SrAl$_{2}$TiO$_{6}$ (space group No. 123), in the unit cell of SrAl$_{2}$HfO$_{6}$; PBEsol; theoretical direct band gap: 0.877 eV
ordered Ge$_{1.5}$Si$_{1.5}$N$_{4}$ (space group No. 174), +1% (0001) biaxial strain; PBE; theoretical direct band gap: 2.737 eV
AlN (space group No. 216), uniaxial strain ∥ [111]: +0.8%; PBE0; theoretical direct band gap: 6.362 eV [expt.: AlN (F-43m): smallest direct gap 5.93 eV (film, spectroscopic ellipsometry)]
In2PAs (space group P-4m2), +0.75% uniaxial strain along [001]; B3LYP; theoretical direct band gap: 1.067 eV